| Compound | Space group | Case | Functional | Remark | Result | experiment |
|---|---|---|---|---|---|---|
| ordered In0.5Ga1.5O3 | Cm, monoclinic | +1.6% uniaxial strain along [001] | GFN1-xTB (tight binding) | - | energy relative to the unstrained cell 1.522 meV/atom; uniaxial stress, positive in tension 2.563 GPa | - |
| Ni3CoFe2B6 | Amm2, orthorhombic | - | SevenNet-l3i5 (machine-learned potential) | - | bulk modulus 254 GPa | - |
| ZrMg4SiO8 | C2/m, monoclinic | - | GGA-PBE | - | lowest optical phonon at the zone centre (negative if imaginary) 105.5 cm⁻¹; mean electronic relative permittivity 3.436; long-wavelength refractive index (mean over directions) 1.854 | - |
| ordered Ga0.75Al0.25As | R3m, rhombohedral | - | GGA-PBEsol | - | mean electron effective mass 0.04 electron masses | - |
| SnGe3Se2S2 | Pm | +1.5% biaxial strain in the (001) plane | rev-vdW-DF2 | - | volume 24 Å³ per atom | - |
| MgCoO2 | P3m1 | - | CHGNet 0.3.0 (machine-learned potential) | not the ground state | shear modulus (Hill average) 28.70 GPa; Young's modulus (Hill average) 77.97 GPa; elastic constant C11 132.2 GPa; elastic constant C12 76.81 GPa; elastic constant C13 71.95 GPa; elastic constant C33 120.9 GPa | - |
| Sn2CuCo | P-3m1, trigonal | -1.6% biaxial strain in the (11-20) plane | GGA-PBEsol | doubtful | mean in-plane stress, positive in tension -2.872 GPa | - |
| Cd3ZnSe4 | P3m1 | +1.5% shear strain between [11-20] and [1-100] | GGA-PBEsol | - | mean electron effective mass 0.05 electron masses | - |
| HfSSe | P63mc, hexagonal | - | LDA+SOC | doubtful | density of states within about 0.2 eV of the Fermi level 0.175 states/eV per atom | - |
| copper (Cu) | Fm-3m, cubic | - | GGA-PBEsol | - | volume 11 Å³ per atom | volume 11.50 Å³/atom (diffraction) |
| Al | Fm-3m | - | GGA-PBE | doubtful | mean Fermi velocity 15.04 10⁵ m/s | - |
| 1:2 ordered perovskite barium magnesium niobate | - | -3.6% uniaxial strain along [0001] | r2SCAN meta-GGA | - | mean transverse strain 0.808 % | - |
| SnMnNa2Te4 | Cm, monoclinic | +1.8% shear strain between [010] and [100] | GGA-PBE | - | net magnetic moment 0.4 μB per atom | - |
| VNbTiN3 | P-6m2, hexagonal | P-6m2 order with 14% unlike pairs | GGA-PBEsol | - | computed band gap 0.0 eV | - |
| CrMo2Ta3N6 | P3m1, trigonal | +1% biaxial strain in the (0001) plane | GGA-PBEsol | - | volume 10 Å³ per atom | - |
| VRuSi4 | P4/mmm, tetragonal | - | GGA-PBE | - | density of states within about 0.2 eV of the Fermi level 0.483 states/eV per atom | - |